PdNi3 in C2/m, FM state | LDA | magnetic moment per atom 0.55 Bohr magnetons per atom; vs experiment: Ni0.75Pd0.25 (alloy, Fm-3m): saturation moment per atom 0.59 μB
Co3Ni in P-6m2 | rSCAN | magnetic moment per atom 1.47 Bohr magnetons per atom
Ti2MnRu3 in P4/mmm, lattice fixed to that of V2MnRu3 | r2SCAN | magnetic moment per atom 0.59 Bohr magnetons per atom
LaCoPtSi2 in P4/nmm, AFM stacking of FM (100) layers | r2SCAN | magnetic moment per atom 0.00 Bohr magnetons per atom
MgCrRh4Ga2 in P4/mmm | HISS | magnetic moment per atom 0.00 Bohr magnetons per atom
CsCoCrO4 in Pmmn | PBE+U | magnetic moment per atom 0.29 Bohr magnetons per atom
CeAuOS in Cmme | mBEEF | magnetic moment per atom 0.25 Bohr magnetons per atom
FeCo2Ga4 in I4/mmm, (001) in-plane biaxial strain of +1.2% | PBEsol | magnetic moment per atom 0.00 Bohr magnetons per atom
ScMn2Al5 in I4/mmm, (001) in-plane biaxial strain of +1.6% | SCAN | magnetic moment per atom 0.00 Bohr magnetons per atom
MnTcF6 in Fm-3m, FM state | LDA+U | magnetic moment per atom 0.25 Bohr magnetons per atom
Fe2C in I4/mcm | rev-vdW-DF2 | magnetic moment per atom 1.07 Bohr magnetons per atom; vs experiment: Fe2C (ε): saturation moment per atom 1.15 μB
Fe3Co3Ni in I4mm, (110) in-plane biaxial strain of +1.2% | r2SCAN | magnetic moment per atom 2.07 Bohr magnetons per atom
LiOsI6 in R-3m, at 1 GPa | PBEsol (remark: doubtful: the cells may be in different spin or electronic states, so their differences needn't come from the stated change) | magnetic moment per atom 0.28 Bohr magnetons per atom
Cs2KVBr6 in Fm-3m | MS2 | magnetic moment per atom 0.20 Bohr magnetons per atom
Fe3Al (triiron aluminide) in Fm-3m, +1.5% [110] uniaxial strain | PBEsol | magnetic moment per atom 1.46 Bohr magnetons per atom; vs experiment: unstrained Fe3Al (Fm-3m): saturation moment per atom 1.3 μB
PuIr3B2 in P6/mmm, (0001) plane strained biaxially by +2.4%, remaining dimensions unchanged | MGGAC | magnetic moment per atom 0.88 Bohr magnetons per atom
Pt2Cu2Mn in R-3m, lattice fixed to that of Pt2Cu2Al | mBEEF | magnetic moment per atom 0.82 Bohr magnetons per atom
NbMo2CrN2 in P4mm, +2% biaxial strain in the (001) plane | PBEsol | magnetic moment per atom 0.32 Bohr magnetons per atom
Sr2NiO2Cl2 in I4/mmm, spins alternating (110) planes | r2SCAN | magnetic moment per atom 0.00 Bohr magnetons per atom
CaCu3O4 in Cmmm, -1% [010] uniaxial strain | r2SCAN | magnetic moment per atom 0.12 Bohr magnetons per atom
RuRhCo in Pmm2 | r2SCAN | magnetic moment per atom 0.87 Bohr magnetons per atom
Co3Pd in Pmmn | HSE06 | magnetic moment per atom 1.55 Bohr magnetons per atom
Fe2CoPt2Ni in P4mm | r2SCAN | magnetic moment per atom 1.61 Bohr magnetons per atom
U2Ni2In in P4/mbm | PBEsol | magnetic moment per atom 0.44 Bohr magnetons per atom
MnNi5 in P-62m, (0001) in-plane biaxial strain of -1.5% | mBEEF | magnetic moment per atom 1.15 Bohr magnetons per atom
Co2PtNi3 in P3m1, (0001) plane strained biaxially by -3.6%, remaining dimensions unchanged | r2SCAN | magnetic moment per atom 1.00 Bohr magnetons per atom
RuCo2AlC in P4/mmm | r2SCAN | magnetic moment per atom 0.30 Bohr magnetons per atom
Mg6OsS6O2 in I4/mmm | HSE03 | magnetic moment per atom 0.13 Bohr magnetons per atom
Cu4P2O9 in Pnma | HSE06 | magnetic moment per atom 0.13 Bohr magnetons per atom
CrRuP in Pnma, at 7.5 GPa | BLYP | magnetic moment per atom 0.00 Bohr magnetons per atom
TmCuGe in P63mc | HSE06 | magnetic moment per atom 0.67 Bohr magnetons per atom
Mn2GeBr6 in P-31m, P-31m order with 33% unlike pairs | LDA | magnetic moment per atom 1.11 Bohr magnetons per atom